compound; space group; measured; theory; remark; formation energy from the elements [eV per atom]
SrPd4In; F-43m, No. 216; -; rSCAN; -; -0.52
C49 TiSi2; -; TiSi2 (Fddd): formation enthalpy -170 kJ/mol (give or take 0.029, by high-temperature calorimetry); r2SCAN+D3(BJ); -; -0.61
ordered Mg0.5Zn0.5O; P3m1, No. 156; -; PBEsol; -; -2.08
Mn2FeIn; F-43m; -; r²SCAN; "not the ground state; doubtful"; 0.16
Sc2HfN2; Immm, No. 71; -; HSE06; -; -1.59
Mg2Ru2O8ClF; Cm, No. 8; -; SevenNet-l3i5 (machine-learned potential); -; -1.36
SnPbCd2SeTe3; Pm; -; MS0; -; -0.34
Be5Hf; P6/mmm, No. 191; -; MS2; -; -0.21
LuBiO4; C2/c, No. 15; -; HSE06; -; -1.98
ZnInAlSeTe3; P1, No. 1; -; vdW-DF2; -; -0.56
LaHS2; P21/m, No. 11; -; HSE06; -; -1.60
ordered Sc0.25Ga0.25Al0.5N; Cmmm, No. 65; -; r²SCAN; -; -1.25
In4NP3; Amm2, No. 38; -; SCAN+rVV10; doubtful: it includes the strain energy of another functional's geometry; -0.14
CaS3; P-421m, No. 113; -; r²SCAN; -; -1.11
Sr3AsBr3; Pm-3m, No. 221; -; HSE06; doubtful: it includes the strain energy of another functional's geometry; -2.05
ZrMoC; P31m, No. 157; -; PBEsol; -; -0.46